Simulation summary

| Crystal | Symmetry | Method | Remark | net magnetic moment μ [μB/atom] | experiment |
|---|---|---|---|---|---|
| rhombohedral Ga4Ir2Mn | R-3m | DFT-r2SCAN | the magnetic order is undecided | 0.5 | - |
| antifluorite Na2Se | Fm-3m | r2SCAN+rVV10 | - | 0.0 | - |
| Tc3Ir | P63/mmc | DFT-r2SCAN | - | 0.0 | - |
| orthorhombic C4N4Te | P212121 | r2SCAN+rVV10 | - | 0.0 | - |
| orthorhombic AlCu4Ti | Cmmm | DFT-r2SCAN | - | 0.0 | - |
| CrB-type PbBa | Cmcm | DFT (LDA) | - | 0.0 | - |
| triclinic Mn8MgSi10O30 | P1 | DFT-r2SCAN | the magnetic order is undecided | 0.4 | - |
| claudetite I (arsenic trioxide) | - | r2SCAN+rVV10 | - | 0.0 | - |
| Al2SbP | I-42d | DFT-r2SCAN | - | 0.0 | - |
| tetragonal La4Ge2Bi | I-42d | DFT-r2SCAN | the magnetic order is undecided | 0.1 | - |
| Sr3BiN | Pm-3m | DFT-r2SCAN | - | 0.0 | - |
| ThNiGe3 | P2/m | DFT-r2SCAN | - | 0.0 | - |
| cubic RuMn2Ge | F-43m | DFT-r2SCAN | - | 0.0 | - |
| hexagonal actinium nitride (AcN) | P63mc | r2SCANh | - | 0.0 | - |
| orthorhombic cesium tellurate (Cs2TeO4) | Pnma | DFT-r2SCAN | - | 0.0 | - |
| Ag2MgSiSe3S | P1 | DFT-r2SCAN | - | 0.0 | - |
| MgAl2S4 | I-4 | DFT-r2SCAN | - | 0.0 | - |
| monoclinic V5Ti | C2/m | DFT-PBEsol | - | 0.0 | - |
| hexagonal Mn6LaGe6 | P6/mmm | DFT-r2SCAN | - | 1.0 | - |
| orthorhombic PtSr2H6 | Cmce | DFT-r2SCAN | - | 0.0 | - |
| rhombohedral Sn2Fe3 | R-3m | DFT-PBEsol | - | 1.2 | net moment = 1.18 μB/atom (roughly, at 5 K) |
| double perovskite MoNiBa2O6 | Fm-3m | DFT-HSE06 | - | 0.0 | - |
| orthorhombic HPOI3AsF6 | Pnma | r2SCAN+rVV10 | - | 0.0 | - |
| tetragonal Ir2NbTi | I4/mmm | DFT-r2SCAN | the magnetic order is undecided | 0.0 | - |
| rock-salt SrS | Fm-3m | r2SCAN+rVV10 | - | 0.0 | - |
| orthorhombic lanthanum yttrium oxide (LaYO3) | Ibca | DFT-HSE06 | - | 0.0 | - |
| Sr5CaO6 | C2/m | DFT-r2SCAN | - | 0.0 | - |
| orthorhombic MoNb2Ti3B4 | Amm2 | DFT-r2SCAN | - | 0.0 | - |
| Sc4V2O9 | P-3c1 | r2SCANh | the magnetic order is undecided | 0.3 | - |
| monoclinic Zr2NaTe4 | P2/m | DFT-r2SCAN | - | 0.0 | - |
| rhombohedral ordered Hg0.5Zn0.5O | R-3m | DFT-r2SCAN | - | 0.0 | - |
| Ba3Gd2O7 | I4/mmm | DFT-r2SCAN | the magnetic order is undecided | 1.0 | - |